Calculated properties

Ga2AlP2N (space group Cm)
functional: HSE
calculated band gap E_g: 1.3 eV

CsK2Rb2F5 (space group C2/m, monoclinic), ε_[001] = -3%, uniaxial
functional: r²SCAN
ε_s: 7

MgLu2GeO6 (space group R-3)
functional: r²SCAN
average electron effective mass: 0.39 m₀

C15 NbCr2 (space group Fd-3m)
functional: HSE
atomic volume: 14 Å3/atom
lab value: volume = 14.13 Å³/atom (diffraction)